{"formula": "Cu2Hg2Ga2TeS5", "sg": "No. 1", "case": "on the lattice of Cu2Hg2In2TeS5", "xc": "PBEsol", "remark": "without LO-TO splitting", "ω_max(Γ) [cm-1]": 305}
{"formula": "YRu2GeSi", "sg": "No. 107", "xc": "MACE-MPA-0 (machine-learned potential)", "remark": "without LO-TO splitting", "ω_max(Γ) [cm-1]": 341}
{"formula": "Ba4RhAsBrCl", "sg": "No. 10", "case": "-1% uniaxial strain along [010]", "xc": "PBEsol", "remark": "doubtful", "static dielectric constant ε_0": 22}
{"formula": "SrCu5", "sg": "No. 216", "case": "on the lattice of SrAu5", "xc": "PBEsol", "remark": "without LO-TO splitting", "ω_max(Γ) [cm-1]": 117}
{"formula": "CaTiNbIr2", "sg": "I-4m2", "xc": "PET-OMat-S (machine-learned potential)", "remark": "without LO-TO splitting", "ω_max(Γ) [cm-1]": 263}
{"formula": "MgCd4Se4S", "sg": "No. 1", "xc": "r2SCAN", "harmonic mean of the directional hole effective masses [m_e]": 0.343, "maximum zone-centre phonon frequency ω_max of the modelled cell [cm-1]": 326.1, "enthalpy of mixing ΔH_mix from the I-4 end members MgCd4S5 and MgCd4Se5 [meV/atom]": 0.821}
{"formula": "WN", "sg": "No. 186", "xc": "PBEsol", "basal-plane resistivity due to electron-phonon scattering at 300 K [μΩ·cm]": 59.60, "phonon-limited resistivity along the c axis at 300 K [μΩ·cm]": 35.35, "dimensionless electron–phonon coupling λ_el-ph": 1.377, "electron mean free path λ (300 K) [nm]": 1.852}
{"formula": "ordered Ta1.75Nb0.25Pt", "sg": "No. 107", "xc": "optB88-vdW", "density of electronic states g(E) within roughly 0.4 eV on either side of the Fermi level [states/eV per atom]": 0.788}
{"formula": "Mg3GeSe4", "sg": "No. 121", "case": "on the lattice of Mg3SnSe4", "xc": "r2SCAN", "static dielectric constant ε_0": 10}
{"formula": "WNi4", "sg": "No. 166", "case": "on the lattice of WPd4", "xc": "EAM (force field)", "lowest zone-centre optic mode frequency (negative when imaginary) [cm-1]": 27.58}
{"formula": "RuB", "sg": "No. 187", "case": "+2% biaxial strain in the (10-10) plane", "xc": "WC", "density of electronic states g(E) within roughly 0.2 eV on either side of the Fermi level [states/eV per atom]": 0.284, "average band velocity magnitude at E_F [10⁵ m/s]": 6.417}
{"formula": "LaFe2SbAs", "sg": "No. 63", "xc": "PET-OMat-S (machine-learned potential)", "E_f [eV/atom]": -0.5}
{"formula": "ordered Nb0.4Ta0.6", "sg": "No. 12", "xc": "OFR2", "density of electronic states g(E) within roughly 0.2 eV on either side of the Fermi level [states/eV per atom]": 1.413}
{"formula": "B19′ NiTi", "case": "+1.2% shear strain between [100] and [010]", "xc": "HSE06", "lowest zone-centre optic mode frequency (negative when imaginary) [cm-1]": 162.2}
{"formula": "Fe4Al3", "sg": "No. 139", "case": "+4.5% uniaxial strain along [001]", "xc": "PBEsol", "remark": "without LO-TO splitting", "ω_max(Γ) [cm-1]": 350}
{"formula": "CeCuGe", "sg": "P63/mmc", "case": "+1.6% biaxial strain in the (0001) plane", "xc": "PET-OMat-S (machine-learned potential)", "cell volume per atom [Å³/atom]": 21, "experiment": "unstrained CeCuGe (P63/mmc): volume 20.97 Å³/atom (diffraction)"}